{"formula": "SnSiGe2O8", "sg": "P-1", "case": "+1% biaxial strain in the (001) plane", "xc": "DFT-PBE", "mean electron effective mass [electron masses]": 0.23}
{"formula": "Zr2GeSiO8", "sg": "I-4", "case": "-3.6% [001] uniaxial strain, lateral dimensions fixed", "xc": "DFT-PBEsol", "mean electron effective mass [electron masses]": 1.81}
{"formula": "YScAl2N4", "sg": "Pmm2", "case": "-1.5% uniaxial strain along [100]", "xc": "DFT-PBEsol", "mean electron effective mass [electron masses]": 0.33}
{"formula": "Mg4MnO5", "sg": "R-3m", "xc": "MS2", "mean electron effective mass [electron masses]": 1.45}
{"formula": "Sc4ZnCdO8", "sg": "F-43m", "case": "+1.5% [110]/[001] shear strain", "xc": "DFT-PBEsol", "mean electron effective mass [electron masses]": 0.38}
{"formula": "Hf3S5Se", "sg": "P3m1", "xc": "DFT (LDA)", "mean electron effective mass [electron masses]": 0.52}
{"formula": "Zn2CdTe3", "sg": "C2221", "case": "+0.75% biaxial strain parallel to (100)", "xc": "GLLB-SC", "mean electron effective mass [electron masses]": 0.09}
{"formula": "α-gallium(III) oxide", "sg": "R-3c", "case": "+1.5% biaxial strain parallel to (0001)", "xc": "optB88-vdW", "mean electron effective mass [electron masses]": 0.21, "experimental value": "Ga2O3 (alpha (corundum, rhombohedral), R-3c): electron mass 0.316 m_e (film, along c, infrared ellipsometry)"}
{"formula": "Ag3IBr2", "sg": "P-3m1", "xc": "DFT-PBE", "mean electron effective mass [electron masses]": 0.18}
{"formula": "GaBN2", "sg": "P-6m2", "xc": "r2SCAN+rVV10", "mean electron effective mass [electron masses]": 0.85}
{"formula": "Mg4GeSiO8", "sg": "P3m1", "case": "+2.25% biaxial strain in the (10-10) plane", "xc": "DFT-PBEsol", "mean electron effective mass [electron masses]": 0.40}
{"formula": "Cu7AuO4", "sg": "C2/m", "xc": "PBE+D3(BJ)", "mean electron effective mass [electron masses]": 1.40}
{"formula": "Al4P3Sb", "sg": "Cm", "case": "+1.2% [010]/[001] shear strain", "xc": "DFT-r2SCAN", "remark": "doubtful", "mean electron effective mass [electron masses]": 0.33}
{"formula": "Sc2TaVO8", "sg": "I-4", "xc": "r2SCAN+D3(BJ)", "mean electron effective mass [electron masses]": 3.42}
{"formula": "cuprous bromide", "case": "nanosheet", "xc": "LDA (VWN)", "mean electron effective mass [electron masses]": 0.40}
{"formula": "AlInSc2N4", "sg": "Cm", "case": "at 2.5 gigapascals", "xc": "DFT-PBE", "mean electron effective mass [electron masses]": 0.53}
{"formula": "BiRb6As", "sg": "P4/mmm", "case": "at 3 gigapascals", "xc": "PBE+D3(BJ)", "mean electron effective mass [electron masses]": 0.13}
{"formula": "SnGeSi2O8", "sg": "P1", "xc": "DFT (LDA)", "mean electron effective mass [electron masses]": 0.55}
{"formula": "Sn3SiO8", "sg": "R-3", "case": "+0.8% biaxial strain parallel to (0001)", "xc": "vdW-DF2", "mean electron effective mass [electron masses]": 0.16}
{"formula": "zinc-blende gallium(III) arsenide", "case": "(001)-plane biaxial strain: -2.4%, cell clamped out of plane", "xc": "PW91", "mean electron effective mass [electron masses]": 0.02, "experimental value": "unstrained GaAs (F-43m): electron mass 0.0665 m_e (Gamma valley)"}
{"formula": "TeMoO6", "sg": "P4/mbm", "case": "at 5 GPa", "xc": "GLLB-SC", "remark": "doubtful", "mean electron effective mass [electron masses]": 0.31}
{"formula": "ZrTi3O8", "sg": "P2", "xc": "DFT-PBEsol", "remark": "doubtful", "mean electron effective mass [electron masses]": 4.42}
{"formula": "galena (lead(II) sulfide)", "sg": "Fm-3m", "xc": "rev-vdW-DF2", "mean electron effective mass [electron masses]": 0.15, "experimental value": "electron mass 0.1 m_e"}
{"formula": "AlSc2YN4", "sg": "Cm", "case": "+1.5% biaxial strain parallel to (100)", "xc": "DFT (LDA)", "remark": "doubtful: the gap is so narrow that the bands may be inverted", "mean electron effective mass [electron masses]": 0.26}